Calculations on Mg6O8Ti (Fm-3m, cubic) (+0.75% uniaxial deformation along [001]) with DFT-HSE06 (remark: without LO-TO splitting) yield a maximum zone-center phonon frequency (no LO-TO splitting) of 684 cm-1.
Calculations on Al3PtRu2 (Cmmm, orthorhombic) (P = 1.5 GPa) with HSE03 (remark: without LO-TO splitting) yield a maximum zone-center phonon frequency (no LO-TO splitting) of 358 cm-1.
Calculations on ordered Cd0.8Mg0.2Se (R-3m, rhombohedral) with DFT-PBEsol (remark: without LO-TO splitting) yield a maximum zone-center phonon frequency (no LO-TO splitting) of 265 cm-1.
With DFT-PBEsol, we obtain for BrCl4ITl2Zr (Cm, monoclinic) (+4.5% isotropic strain within the (001) plane) (remark: without LO-TO splitting) a maximum zone-center phonon frequency (no LO-TO splitting) of 298 cm-1.
With rVV10, we obtain for 2H-S2Ta (-3% isotropic strain within the (0001) plane) (remark: without LO-TO splitting) a maximum zone-center phonon frequency (no LO-TO splitting) of 390 cm-1. When unstrained S2Ta (2H, P63/mmc) is measured, the highest zone-centre phonon is 404 cm⁻¹ (single crystal, 300 K, Raman spectroscopy).
Calculations on ordered GaAs0.4Sb0.6 (Imm2, orthorhombic) with DFT-r2SCAN (remark: without LO-TO splitting) yield a maximum zone-center phonon frequency (no LO-TO splitting) of 253 cm-1.
With DFT-r2SCAN, we obtain for LaCo2Sn2B (P4/mmm) (remark: without LO-TO splitting) a maximum zone-center phonon frequency (no LO-TO splitting) of 474 cm-1.
Calculations on CdPb4S2Se3 (Imm2, orthorhombic) (lattice fixed to that of CdHg4S2Se3) with DFT-r2SCAN (remark: without LO-TO splitting) yield a maximum zone-center phonon frequency (no LO-TO splitting) of 288 cm-1.
With DFT-r2SCAN, we obtain for NaMoTl2F6 (Fm-3m) (-1% biaxial strain in the (111) plane) (remark: without LO-TO splitting) a maximum zone-center phonon frequency (no LO-TO splitting) of 535 cm-1.
Calculations on anti-CdI2-type CTa2 (shear strain of +3.6% between the [11-20] and [1-100] directions) with DFT-HSE06 (remark: without LO-TO splitting) yield a maximum zone-center phonon frequency (no LO-TO splitting) of 708 cm-1.
Calculations on In2Ga2AsSb3 (Pmm2) (-1% biaxial strain in the (100) plane) with DFT-PBEsol (remark: without LO-TO splitting) yield a maximum zone-center phonon frequency (no LO-TO splitting) of 220 cm-1.
With DFT-r2SCAN, we obtain for CoNb2 (I4/mcm, tetragonal) (+3% isotropic strain within the (110) plane) (remark: without LO-TO splitting) a maximum zone-center phonon frequency (no LO-TO splitting) of 280 cm-1.
With GFN1-xTB (tight binding), we obtain for ordered PbSe0.5Te0.5 (Pmm2, orthorhombic) (+1.6% uniaxial deformation along [010]) (remark: without LO-TO splitting) a maximum zone-center phonon frequency (no LO-TO splitting) of 139 cm-1.
Calculations on CuPt2W (P4/mmm, tetragonal) with SG4 (remark: without LO-TO splitting) yield a maximum zone-center phonon frequency (no LO-TO splitting) of 224 cm-1.
Calculations on FeNi7 (Fm-3m, cubic) (lattice fixed to that of FePd7) with DFT-r2SCAN (remark: without LO-TO splitting) yield a maximum zone-center phonon frequency (no LO-TO splitting) of 130 cm-1.
Calculations on SO2 (P21) with rVV10 (remark: without LO-TO splitting) yield a maximum zone-center phonon frequency (no LO-TO splitting) of 1224 cm-1. Experiment gives SO2 (Aea2) a highest zone-centre phonon of 1322 cm⁻¹ (infrared absorption).